| Crystal | Space group | System | lab value | Functional | Remark | Result |
|---|---|---|---|---|---|---|
| NiCo4WSi9 | R3m, No. 160 | -1.2% uniaxial deformation along [1-100] | - | r2SCAN | - | lattice constant a 3.756 Å; c lattice constant 47.03 Å; D_calc 6.286 g/cc; average nearest-neighbor distance ⟨d_NN⟩ 2.280 Å; minimum distance from Ni to its nearest neighbors 2.319 Å; longest Ni–neighbour distance in the first coordination sphere 2.467 Å |
| UAu2 | Cmmm | +1% biaxial strain in the (001) plane | - | PBEsol | - | lattice constant a 4.855 Å; unit-cell edge length b 8.392 Å; c lattice constant 2.902 Å; D_calc 17.75 g/cc; average nearest-neighbor distance ⟨d_NN⟩ 2.832 Å; minimum distance from Au to its nearest neighbors 2.797 Å |
| In3Ni2 | P-3m1, No. 164 | +1.2% uniaxial deformation along [0001] | unstrained In3Ni2 (δ', D5_13, P-3m1): a = 4.387, c = 5.295 Å | r2SCAN | - | lattice constant a 4.365 Å; c lattice constant 5.380 Å; D_calc 8.640 g/cc; average nearest-neighbor distance ⟨d_NN⟩ 2.644 Å; minimum distance from In to its nearest neighbors 2.633 Å; longest In–neighbour distance in the first coordination sphere 3.154 Å |
| SiSb4Te7 | P-3m1, No. 164 | (0001) biaxial strain, ε = -1.2% | - | r²SCAN+rVV10 | - | lattice constant a 4.200 Å; c lattice constant 24.40 Å; D_calc 6.274 g/cc; average nearest-neighbor distance ⟨d_NN⟩ 2.979 Å; minimum distance from Te to its nearest neighbors 2.907 Å; longest Te–neighbour distance in the first coordination sphere 3.175 Å |
| Au3AgPd4V4 | C2, No. 5 | (001) biaxial strain, ε = -1% | - | PBEsol | - | lattice constant a 9.033 Å; unit-cell edge length b 8.158 Å; c lattice constant 4.782 Å; D_calc 12.69 g/cc; average nearest-neighbor distance ⟨d_NN⟩ 2.681 Å; minimum distance from V to its nearest neighbors 2.690 Å |
| Cu3AsSeS3 | Cm, No. 8 | - | - | r2SCAN | - | lattice constant a 7.572 Å; unit-cell edge length b 7.508 Å; c lattice constant 6.505 Å; D_calc 4.845 g/cc; average nearest-neighbor distance ⟨d_NN⟩ 2.283 Å |
| RbAsH4 | C2, No. 5 | - | - | PBEsol | - | lattice constant a 7.517 Å; unit-cell edge length b 4.661 Å; c lattice constant 6.219 Å; D_calc 2.651 g/cc; average nearest-neighbor distance ⟨d_NN⟩ 1.849 Å; angle β between the conventional lattice vectors a and c 109.0 ° |
| AuRbCl4 | C2/c, No. 15 | - | b = 5.902 Å (crystal structure determination, on the paper's own axes), density 3.95 g/cm³ | r2SCAN | - | lattice constant a 12.39 Å; unit-cell edge length b 5.873 Å; c lattice constant 9.951 Å; D_calc 3.966 g/cc; average nearest-neighbor distance ⟨d_NN⟩ 2.487 Å; angle β between the conventional lattice vectors a and c 101.2 ° |
| RbGeO | I4/mmm, No. 139 | - | - | r2SCAN | - | lattice constant a 4.065 Å; c lattice constant 19.27 Å; D_calc 3.631 g/cc; average nearest-neighbor distance ⟨d_NN⟩ 2.141 Å; minimum distance from Ge to its nearest neighbors 1.763 Å; longest Ge–neighbour distance in the first coordination sphere 1.763 Å |
| AgCoFeV | Pmmm, No. 47 | - | - | PBEsol | doubtful | lattice constant a 3.446 Å; unit-cell edge length b 3.743 Å; c lattice constant 3.835 Å; D_calc 9.185 g/cc; average nearest-neighbor distance ⟨d_NN⟩ 2.544 Å |
| ordered CrTa0.5Nb0.5C2 | P2/m, No. 10 | - | - | r2SCAN | - | lattice constant a 5.172 Å; unit-cell edge length b 3.116 Å; c lattice constant 5.397 Å; D_calc 8.674 g/cc; average nearest-neighbor distance ⟨d_NN⟩ 2.152 Å |
| Zn2NiO4 | Imma, No. 74 | (010) biaxial strain, ε = -2.25% | - | r2SCAN | - | lattice constant a 5.630 Å; unit-cell edge length b 5.909 Å; c lattice constant 8.326 Å; D_calc 6.077 g/cc; average nearest-neighbor distance ⟨d_NN⟩ 1.901 Å; minimum distance from Ni to its nearest neighbors 1.852 Å |
| Ag2InSeS2 | Cc | +3% biaxial strain in the (001) plane | - | r2SCAN | - | lattice constant a 7.406 Å; unit-cell edge length b 12.90 Å; c lattice constant 6.944 Å; D_calc 5.117 g/cc; average nearest-neighbor distance ⟨d_NN⟩ 2.511 Å; minimum distance from Ag to its nearest neighbors 2.483 Å |
| K4Ag3AuZr2S8 | C2 | -0.8% uniaxial strain along [001] | - | PBEsol | - | lattice constant a 11.82 Å; unit-cell edge length b 11.89 Å; c lattice constant 7.062 Å; D_calc 4.087 g/cc; average nearest-neighbor distance ⟨d_NN⟩ 2.656 Å; minimum distance from S to its nearest neighbors 2.416 Å |
| ordered Sn0.5Si3.5Ge3C | R3m, No. 160 | (0001) biaxial strain, ε = -1.6% | - | r2SCAN | - | lattice constant a 3.724 Å; c lattice constant 74.79 Å; D_calc 4.298 g/cc; average nearest-neighbor distance ⟨d_NN⟩ 2.207 Å; minimum distance from Ge to its nearest neighbors 2.322 Å; longest Ge–neighbour distance in the first coordination sphere 2.638 Å |
| Rb2K2AgAuP2 | Pm | +1.5% biaxial strain in the (010) plane | - | HSE06 | - | lattice constant a 6.452 Å; unit-cell edge length b 12.24 Å; c lattice constant 6.455 Å; D_calc 4.162 g/cc; average nearest-neighbor distance ⟨d_NN⟩ 2.947 Å; minimum distance from Ag to its nearest neighbors 2.451 Å |
| ordered Cu2Zn0.5Cd0.5SiS2Se2 | P1, No. 1 | - | - | r2SCAN | - | lattice constant a 6.574 Å; unit-cell edge length b 6.631 Å; c lattice constant 7.752 Å; D_calc 4.823 g/cc; average nearest-neighbor distance ⟨d_NN⟩ 2.259 Å; minimum distance from S to its nearest neighbors 2.138 Å |
| Bi2UO6 | P-3m1, No. 164 | (0001) biaxial strain, ε = +2% | - | r2SCAN | - | lattice constant a 3.979 Å; c lattice constant 9.295 Å; D_calc 9.797 g/cc; average nearest-neighbor distance ⟨d_NN⟩ 2.196 Å; minimum distance from U to its nearest neighbors 1.969 Å; longest U–neighbour distance in the first coordination sphere 1.969 Å |
| Sc2S | P6_3mc, No. 186 | - | - | r2SCAN | - | lattice constant a 3.542 Å; c lattice constant 11.48 Å; D_calc 3.248 g/cc; average nearest-neighbor distance ⟨d_NN⟩ 2.559 Å |
| Pb7STe6 | C2/m, No. 12 | (001) biaxial strain, ε = +1% | - | r2SCAN | - | lattice constant a 15.30 Å; unit-cell edge length b 4.614 Å; c lattice constant 13.60 Å; D_calc 7.828 g/cc; average nearest-neighbor distance ⟨d_NN⟩ 3.168 Å; minimum distance from S to its nearest neighbors 3.059 Å |
| YbOCl | R-3m, No. 166 | - | a = 3.726 Å (SmSI type) | HSE06+D3 | - | lattice constant a 3.684 Å; c lattice constant 27.91 Å; D_calc 6.820 g/cc; average nearest-neighbor distance ⟨d_NN⟩ 2.375 Å; minimum distance from Cl to its nearest neighbors 2.728 Å; longest Cl–neighbour distance in the first coordination sphere 2.728 Å |
| Fe13Ge3 | Pm-3m, No. 221 | - | a = 5.763 Å | r2SCAN | - | lattice constant a 5.772 Å; D_calc 8.149 g/cc; average nearest-neighbor distance ⟨d_NN⟩ 2.477 Å; minimum distance from Fe to its nearest neighbors 2.455 Å; longest Fe–neighbour distance in the first coordination sphere 2.544 Å |
| Sb2O3 | Pccn, No. 56 | - | a = 4.912, b = 12.47, c = 5.415 Å (beta, orthorhombic valentinite, 300 K, powder neutron diffraction, on the paper's own axes), density 5.76 g/cm³ (valentinite, printed as specific gravity) | PBEsol | - | lattice constant a 4.904 Å; unit-cell edge length b 12.26 Å; c lattice constant 5.381 Å; D_calc 5.984 g/cc; average nearest-neighbor distance ⟨d_NN⟩ 2.021 Å; minimum distance from Sb to its nearest neighbors 2.010 Å |
| AlLaB2O6 | R-3, No. 148 | - | - | PBEsol | - | lattice constant a 4.798 Å; c lattice constant 15.76 Å; D_calc 4.495 g/cc; average nearest-neighbor distance ⟨d_NN⟩ 1.540 Å |